Bi4Au3Lu3 (I-43d, No. 220) was studied in HSE, where its enthalpy of formation equals -0.6 eV per atom.

zinc cyanamide (ZnCN2) (R-3m, No. 166) was studied in AMSET (on r2SCAN's bands), where its μ_n (photodiode) equals 19.0 cm2/V·s and its hole mobility in the photodiode equals 11.1 cm2/V·s.

Y3SbSe2 (Immm) was studied in r²SCAN, where its enthalpy of formation equals -1.8 eV per atom.

Within r2SCAN+rVV10, In2BeS4 (I-42m, No. 121) is found to have a V/N of 22 Å3/atom.

Within Boltzmann equation in r2SCAN, Ga3CuAs2Te2 (P-4m2, No. 115) is found to have a proportion of κ_L due to wave-like phonon tunnelling at 300 K (Boltzmann equation, r2SCAN) of 0.42 %, a lattice thermal conductivity anisotropy ratio κ_max/κ_min at 300 K (BTE, r2SCAN) of 1.63, a smallest principal value of the lattice thermal conductivity tensor at 300 K from the Boltzmann transport equation with r²SCAN of 9.34 W/mK, an average phonon linewidth-to-frequency ratio at 300 K from the Boltzmann transport equation with r2SCAN of 0.69 % and an isotropic average of the lattice thermal conductivity at 300 K at the r2SCAN level of 13.3 W/mK.

Within r²SCAN, Zr3HfBN3 (Pm-3m, No. 221) is found to have a V/N of 12 Å3/atom.

Pb3Zn2O8 (C2/m) was studied in r²SCAN, where its ρ equals 8.34 g cm⁻³, its E_compound − E_competing phases equals 62 meV atom⁻¹ and its energy of cohesion equals 3.73 eV per atom.

Within r2SCAN+rVV10, the (111) anti-PbCl2-type rubidium sulphide surface is found to have a surface formation energy of 0.4 J/m^2.

CaLaCrMoO6 (Pc) was studied in r2SCAN+U, where its enthalpy of formation equals -2.9 eV per atom.

Within the Bethe-Salpeter equation for an X-ray absorption spectrum (on r2SCAN's bands), CdBaF4 (Cmc21, No. 36) (remark: at one of F's 4 sites) is found to have a Bethe–Salpeter F 1s photoabsorption cross section at the lowest-energy peak of 1.11 Mb.

Within GGA-PBEsol, AlKTe2 (I4/mcm, No. 140) (temperature: 300, grain: 20) is found to have a lattice thermal conductivity along the most conductive direction at 300 K from the Boltzmann transport equation with PBEsol of 3.63 W/mK, a directionally averaged isotopically pure lattice thermal conductivity κ_lat at 300 K from the Boltzmann transport equation with the PBEsol functional of 1.85 W/mK, a 4ph share of the total scattering rate of heat-carrying phonons in a PBEsol phonon BTE calculation at 300 K of 20.5 %, a Λ_50 (PBEsol phonon BTE, 300 K) of 10.4 nm, a lattice thermal conductivity along the a axis at 300 K from the Boltzmann transport equation with the PBEsol functional of 0.92 W/mK and a b-axis lattice thermal conductivity κ_lat at 300 K (PBEsol, phonon BTE) of 0.92 W/mK.

The (100) surface of CaAl2O4 (Fd-3m) was studied in r²SCAN, where its IP equals 5.4 eV.

ordered inverse spinel zinc orthotitanate was studied in r²SCAN, where its a-axis lattice thermal conductivity at 300 K (r2SCAN, phonon BTE) equals 5.17 W/mK, its κ_L along b at 300 K (r2SCAN, phonon BTE) equals 5.17 W/mK, its c-axis lattice thermal conductivity at 300 K from the Boltzmann transport equation with r2SCAN equals 5.14 W/mK, its phonon MFP at 50% of cumulative κ_L at 300 K from the Boltzmann transport equation with r2SCAN equals 93.6 nm, its mean κ_lat at 300 K with no phonon–isotope scattering (r2SCAN phonon BTE) equals 5.19 W/mK and its 4ph scattering rate Γ_4ph normalised by the total rate for heat-carrying modes at 300 K (BTE with r2SCAN force constants) equals 9.9 %.

Within r2SCANh, MoCa3O6 (P21/c, No. 14) is found to have a calculated direct band gap of 3.85 eV, a calculated band gap including spin-orbit coupling of 3.62 eV, a ρ of 4.08 g cm⁻³ and an E_compound − E_competing phases of 10 meV atom⁻¹.

Within r²SCAN, NiY2 (C2/m, No. 12) is found to have an enthalpy of formation of -0.3 eV per atom.

Within r2SCAN+rVV10, at 300 K with vibrations, silver aluminium telluride (AgAlTe2) (I-42d, No. 122) is found to have a vibrationally corrected r²SCAN volume at 300 K of 30.46 Å3/atom. When AgAlTe2 (I-42d) is measured, the volume is 29.31 Å³/atom (diffraction).

Within r2SCAN+rVV10, the (01-15) BeCsBr3 surface (R3m, No. 160) is found to have a surface formation energy of 0.1 J/m^2.

SbP3O9 (Cc, No. 9) was studied in r²SCAN, where its static ε_r equals 9.

Sr5As2P6 (C2/m, No. 12) (temperature: 600, bands: hse06, carriers: holes, doping: 19) was studied in r2SCAN's bands fitted to HSE06's (with spin-orbit coupling), where its HSE06 band gap of the underlying bands, including spin–orbit coupling equals 1.61 eV.

Within r2SCAN, with a whole hole, Sc4NCl5 (C2/m, No. 12) is found to have a N K-edge XANES first-peak cross section (full core hole) of 1.992 Mb, a N K-edge first-peak energy with a full core hole of 398.57 eV, a position of the first maximum in the first derivative of the full-core-hole N K-edge XAS spectrum of 398.1 eV and a photon energy of the most intense N 1s NEXAFS resonance with a full core hole of 400.7 eV.

Within HSE06 with spin-orbit coupling where it matters, averaged at 300 K, over all directions, BaS3 (P-421m) (carriers: holes) is found to have an average hole effective mass (HSE06) of 1.63 m₀.

ZnCdMg2S4 (I-42m, No. 121) was studied in a fit to the RPA's screening (on r2SCAN's bands), where its screening parameter μ equals 1.23 Å⁻¹.

Within r²SCAN, lithium disilicate (Li2Si2O5) (Ccc2, No. 37) is found to have a ρ of 2.46 g cm⁻³, an E_compound − E_competing phases of -2 meV atom⁻¹ and an energy of cohesion of 5.80 eV per atom. When it is measured, the density is 2.454 g/cm³ (orthorhombic).

Within HSE, Al2SiTe (Pna21, No. 33) is found to have a calculated energy gap of 1.6 eV.

InNa3O3 (P-1, No. 2) was studied in r2SCAN's bands fitted to HSE06's (with spin-orbit coupling), where its HSE06 band gap of the underlying bands, including spin–orbit coupling equals 3.05 eV.

ordered Sc1.5Ga0.5N (P63/mmc, No. 194) was studied in GGA-PBEsol, where its intrinsic resistivity at 300 K equals 30 μΩ cm.

the (10-1) Sn3AgCa3 surface (C2/m, No. 12) was studied in r²SCAN, where its surface formation energy equals 0.7 J/m^2.

Sr6YGaB6O18 (R-3, No. 148) was studied in DD-RSH-CAM with spin-orbit coupling, where its calculated DD-RSH-CAM minimum direct gap minus fundamental gap equals 0.06 eV.

PbHgRh3S2 (R-3m, No. 166) was studied in r²SCAN, where its net magnetization equals 0.0 μB per atom.

cristobalite-like boron phosphate was studied in HSE, where its calculated energy gap equals 9.5 eV.

Within r²SCAN, Ga12PdDy4 (Im-3m, No. 229) is found to have a ρ of 8.46 g cm⁻³, an E_compound − E_competing phases of -11 meV atom⁻¹ and an electronic density of states at the Fermi level N(E_F) of 0.18 per eV per atom.

aluminium telluride (Al2Te3) (Cc, No. 9) was studied in r2SCAN+rVV10, where its ρ equals 4.54 g cm⁻³, its E_compound − E_competing phases equals 7 meV atom⁻¹ and its energy of cohesion equals 3.50 eV per atom. As measured, Al2Te3 (phase not stated) has a density of 4.5 g/cm³ (300 K) and a cohesive energy of 3.36 eV per atom (heats of formation).